DFT results

NbO₄Sc (001) surface [C2/m] | the study of adsorption in HSE06 (starting from r2SCAN's structures) | adsorption energy of OH by HSE06: 2.27 eV
BiSbTe₄Tl₂ (111) surface [P2/m] | r2SCAN+rVV10 (remark: about 0.9 eV more on a face of like energy) | semilocal electron affinity: 4.05 eV | semilocal ionisation energy: 4.39 eV
O₁₃Te₅Tl₂ [P-1] | HSE06 hybrid DFT | theoretical band gap: 3.10 eV
YGaN2 [Pmc21] | HSE06 hybrid DFT | magnetic moment: 0.00 μB per atom
ErMnGe [Pnma], (210) surface | r2SCAN meta-GGA | surface energy: 1.29 J/m²
KCr3S5 [C2/m] | r2SCAN meta-GGA | shear modulus: 38 GPa | Young's modulus: 93 GPa
FeZn [P4/mmm] | r2SCAN meta-GGA | largest atomic moment: 2.73 μB | magnetisation: 1.18 T | size of the spin polarisation at Fermi level: 38 % | lead of parallel spins over the best other order: 50 meV per magnetic atom
Y4Zn3In [R-3m], (11-20) surface | r2SCAN meta-GGA | work function: 3.63 eV
alpha-MoO₃ | HSE06 hybrid DFT | theoretical band gap: 3.28 eV; vs expt.: band gap 2.8 eV (powder, diffuse reflectance)
Bi7TaSi8O28 [P1] | r2SCAN meta-GGA | shear modulus: 35 GPa | Young's modulus: 93 GPa
ordered HgSe₀.₂S₀.₈ (11-23) surface [R3m] | r2SCAN meta-GGA | surface energy: 0.25 J/m²
Zn3Te2Se [Imm2] | r2SCAN+rVV10 | bulk modulus: 57 GPa
Ag₂BaF₆Hg (021) surface [Cmmm] | r2SCAN meta-GGA | surface energy: 0.21 J/m²
BeSnAsP [Cc], Li on Be's site | the study of a defect (r2SCAN, against HSE06's band edges) | defect's formation energy in mid-gap, under the growth that favours it: 0.80 eV
orthorhombic CaHfO₃ [Pnma], neutral missing oxygen atom | r2SCAN with the RPA's correction | energy of a vacancy of the most electronegative element with the RPA's correction: 7.32 eV
P₂Ru₄Zn [Pnma] | r2SCAN meta-GGA | magnetic moment: 0.00 μB per atom
cubic O₈Ti₃Zn₂, cobalt interstitial | the study of a defect in HSE06 (with r2SCAN's lattice and size correction) | defect's deepest level by HSE06, from the nearer band edge: 1.75 eV
Bi₂O₉Se₃ [P2₁/c], aluminum substitutional on selenium | the study of a defect (r2SCAN, against HSE06's band edges) | defect's formation energy in mid-gap, under the growth that favours it: 1.93 eV
Al11O15N [P1] | r2SCAN+rVV10 | volume: 9.1 Å³ per atom
GeS₃Si [P2₁/c] | HSE06 hybrid DFT | theoretical least direct gap: 3.09 eV | theoretical band gap with spin-orbit coupling: 3.07 eV
C₂NTa₄ [R-3m], dilute Li dopant | r2SCAN meta-GGA | heat of solution of Li: -1.21 eV | heat of solution of Li at saturation: -0.41 eV | change of volume by one atom of Li: -3.6 Å³
FeGaO₄ [P2₁/c] | r2SCAN meta-GGA | volume: 9.4 Å³ per atom
DyPd₂Sn (331) surface [Fm-3m] | r2SCAN meta-GGA | surface energy: 1.22 J/m²
O₇SeTe₂ (120) surface [Pmn2₁] | r2SCAN meta-GGA | surface energy: 0.30 J/m²
LiZn3Ga [Cmcm] | r2SCAN+rVV10 | density: 6.11 g/cm³ | energy above competing phases: 49 meV/atom | cohesive energy: 2.06 eV/atom | states at Fermi level: 0.17 per eV per atom
CuGaHg₂S₄ [I-4] | r2SCAN meta-GGA (remark: no self-trapped carrier was found) | hole self-trapping energy: 0.00 eV
Cd₇Sm₂ (0001) surface [P-3m1] | r2SCAN meta-GGA (remark: on (0001), C next to Cd, O to Cd and Sm) | barrier to splitting gaseous CO2 in r2SCAN: 0.683 eV | barrier to splitting adsorbed CO2 in r2SCAN: 0.76 eV | transition-state energy for splitting CO2 in r2SCAN: 0.68 eV | energy of CO2's fragments side by side in r2SCAN: 0.44 eV
Mg₄Mo₂O₉ (0001) surface [P-3c1] | r2SCAN meta-GGA | ionization energy: 3.80 eV
FeTe [Cmme] | r2SCAN+rVV10 | elongation of the equilibrium shape: 1.03 | flatness of the equilibrium shape: 3.42 | share of the equilibrium shape on its main form of face: 64 % | mean surface energy of the equilibrium shape: 0.37 J/m² | formation energy of a 5 nm particle: -0.006 eV per atom | sphericity of the equilibrium shape: 0.71
LiTaO2 [P63/mmc] | r2SCAN meta-GGA | density: 9.64 g/cm³ | energy above competing phases: -28 meV/atom | cohesive energy: 6.36 eV/atom
VMo2O6 [P42/mnm] | HSE06 hybrid DFT | theoretical band gap: 0.29 eV
STi₂Zr [Cmcm] | r2SCAN meta-GGA | formation energy: -0.97 eV per atom